DFT results

Task: estimate the PBE result for SnHfPb2O6 (space group P4mm).
Answer: theoretical band gap 2.5 eV

Q: What does r2SCAN give for SrPd2Sb2 (space group P4/nmm) (on the lattice of LaPd2Sb2)?
A: The theoretical band gap is 0.0 eV.
In the lab, unstrained SrPd2Sb2 (CaBe2Ge2 type, P4/nmm) shows a band gap of 0 eV (a metal, no gap).

Task: estimate the WC result for PtTiTe4 (space group P2/m) (at 6 GPa).
Answer: theoretical band gap 0.0 eV

Task: estimate the PBE0@PBE result for an atomically thin sheet of Sb2STe2.
Answer: theoretical band gap 1.8 eV

Task: estimate the HSE06@PBE result for Zr3Sn3N8 (space group R3).
Answer: theoretical band gap 2.0 eV

Q: What does HSE06 give for CrNbN2 (space group R-3m)?
A: The theoretical band gap is 0.0 eV.

Q: What does GFN1-xTB (tight binding) give for AlB7N8 (space group Cmm2) (-0.5% uniaxial strain along [100])?
A: The theoretical band gap is 2.3 eV.

Q: What does AM05 give for Ni6Pd3PtMn2 (space group Pmm2)?
A: The theoretical band gap is 0.0 eV.

Task: estimate the HSEsol result for Al2GaBN4 (space group Pm).
Answer: theoretical band gap 5.0 eV

Task: estimate the HSE06@PBE result for Zr2InRbO6 (space group I-42m) (at 4 GPa).
Answer: theoretical band gap 3.3 eV

Q: What does PBE+D3(BJ) give for Ga2Sr3O5Cl2 (space group I4/mmm)?
A: The theoretical band gap is 1.7 eV.

Task: estimate the HSE06@PBE result for Sn3GeSi2N8 (space group Pm) (+2% biaxial strain in the (100) plane, other dimensions held).
Answer: theoretical band gap 2.0 eV

Task: estimate the LDA result for Sn4S5Te3 (space group Cm) (-1.5% biaxial strain in the (100) plane).
Answer: theoretical band gap 0.0 eV

Task: estimate the rVV10 result for PbSi2CGe2 (space group P3m1).
Answer: theoretical band gap 0.0 eV

Task: estimate the mBJ result for Al2YScN4 (space group P2/m).
Answer: theoretical band gap 1.6 eV

Task: estimate the GW (G0W0 from PBE) result for GaInCu2O4 (space group P-3m1).
Answer: theoretical band gap 1.7 eV

Q: What does PBEsol give for AuTh2 (space group I4/mcm)?
A: The theoretical band gap is 0.0 eV.
Experiment gives AuTh2 (I4/mcm) a band gap of 0 eV (a metal, no gap).

Task: estimate the PBEsol result for WBa3O6 (space group R-3).
Answer: theoretical band gap 3.0 eV

Task: estimate the HSE06@PBE result for 6H-SiC (space group P6_3mc) (+1.8% shear strain between [11-20] and [0001]).
Answer: theoretical band gap 2.9 eV
In experiments on unstrained SiC (6H, P63mc), the band gap is 2.9 eV (300 K, indirect).

Q: What does HSE06 give for an atomically thin sheet of InB2N3?
A: The theoretical band gap is 4.4 eV.

Q: What does GW (G0W0 from PBEsol) give for Al3InO6 (space group R3)?
A: The theoretical band gap is 5.8 eV.

Task: estimate the PBE result for MoSSe (space group P-6m2).
Answer: theoretical band gap 0.7 eV
When MoSSe (P3m1) is measured, the optical gap is 1.78 eV (film, 1 layer, 0 K, photoluminescence of the neutral exciton).

Q: What does PBE0@PBE give for ZnCd2MgTe4 (space group Cm)?
A: The theoretical band gap is 2.4 eV.

Task: estimate the HSE06@PBE result for ZnBaF4 (space group R-3m) (at 10 GPa).
Answer: theoretical band gap 6.4 eV